Calculated properties

formula, space group, system, functional, remark, V/N [Å³ per atom], observed
LaAlS₃, "Pm-3m, No. 221", -, GGA-PBEsol, -, 19.7, -
BaSrTl₂I₆, "R3, No. 146", uniaxial strain ε = +1.5% along [0001], GGA-PBEsol, -, 47.7, -
TiHf₃S₆Se₂, "R-3m, No. 166", -, GGA-PBEsol, -, 21.9, -
Hg₃SeTe₂, "I-4m2, No. 119", -, DFT-LDA, -, 30.8, -
NbAs2, C2/m, -, PET-OMat-S (machine-learned potential), -, 18.6, "volume = 18.01 Å³/atom (295 K, diffraction)"
Mo₃RuCN, "Imm2, No. 44", uniaxial strain ε = +1% along [100], MACE-MPA-0 (machine-learned potential), -, 12.1, -
TiNbMo5, Fmm2, -1% uniaxial strain along [010], r2SCAN meta-GGA, -, 16.0, -
TiPt₈, "I4/mmm, No. 139", -, GGA-PBEsol, -, 14.9, volume = 14.96 Å³/atom (diffraction)
La₂Rh₃Cd, "R-3m, No. 166", -, vdW-DF3-opt1, -, 19.8, -
Ba₃RuFe₂O₉, "P-3m1, No. 164", -, GGA-PBEsol, -, 12.2, -
MnRhNiAl, "Pmmm, No. 47", -, HISS, doubtful: it relaxed to a cell whose proportions differ from the given one's by over 8%, 13.1, -
Ca4NiSe6, R-3c, -, SCAN+rVV10, -, 23.7, -